Computed values

With r²SCAN, we obtain for Pd substituting for Ag (next to 3 In and 6 Sr) in SrAgIn [P31m] (1 in 9) a lattice parameter a of 7.868 angstrom, a c lattice constant of 4.509 angstrom, a ⟨d⟩ from the doped site to its 9 NNs of 3.141 angstrom and a per-atom volume change ΔV/V0 of -1.074 %.
With BEEF-vdW, we obtain for Co4Pd [P-3m1] a N(E) within ~0.2 eV of EF of 0.841 states/eV per atom, a spin polarisation of the electronic states near the Fermi level of -65.11 % and a highest spin moment of any atom of 1.747 Bohr magnetons.
With GGA-PBEsol, we obtain for an Au-on-Cu substitution in ScCuGa2 [Cmcm] (1/8 substitution) a substitutional energy of -0.41 eV.
Calculations on GeSiC3 [Cm] with r²SCAN yield a lattice parameter a of 5.212 angstrom, a lattice parameter b of 16.13 angstrom and a c lattice constant of 2.809 angstrom.
With HSE, we obtain for stannite Cu2ZnGeSe4 [I-42m] (remark: doubtful) a calculated width of the largest electronic gap close to EF of 0.891 eV. Measurements on Cu2ZnGeSe4 (tetragonal) find a band gap of 1.63 eV.
With optPBE-vdW, we obtain for titanium dioxide-II [Pbcn] a calculated width of the largest electronic gap close to EF of 2.663 eV and a calculated highest occupied to lowest unoccupied eigenvalue gap of 2.663 eV. Experiment gives TiO2 (Pbcn) a band gap of 3.18 eV (powder, nanostructure, valence-loss EELS and UV-VIS diffuse reflectance).
Calculations on ScHfRuCo [P4mm] with MACE-MPA-0 (machine-learned potential) yield an elastic stiffness constant C44 of 56.15 GPa, an isotropic Poisson ratio (VRH) of 0.285, a longitudinal wave velocity of the polycrystalline aggregate of 4.957 km/s, an aggregate shear-wave velocity VS of 2.716 km/s and a Debye temperature ΘD from the average sound velocity of 356.0 K.
Calculations on the (010) surface of MnPt2Zn8 [Immm] (10.5 Å film) with HSE (remark: not the ground state) yield a calculated bandgap energy of 0.00 eV.
Calculations on La5Ag4Sn [P4/mmm] with GGA-PBEsol yield a ΔHf of -0.34 eV atom⁻¹.
Calculations on ScBiO3 [P2_1/c] with HSE yield a ΔHf of -2.37 eV atom⁻¹.
With GGA-PBEsol, we obtain for K substituting for Ba in BaMn2Ge2 [I4/mmm] (1 in 5) a N(E) within ~0.4 eV of EF of 0.599 states/eV per atom, a spin polarisation of the electronic states near the Fermi level of -38.19 %, a net spin magnetization integrated over the cell of 21.72 Bohr magnetons and a highest spin moment of any atom of 2.310 Bohr magnetons.
Calculations on a neutral In vacancy defect (next to 1 Ag, 12 Cu and 3 In) in AgCu8In3 [Cm] (36-atom simulation cell, with respect to the elemental phases) with MS0 (remark: doubtful: it includes the strain energy of another functional's geometry) yield a formation enthalpy of 1.19 eV.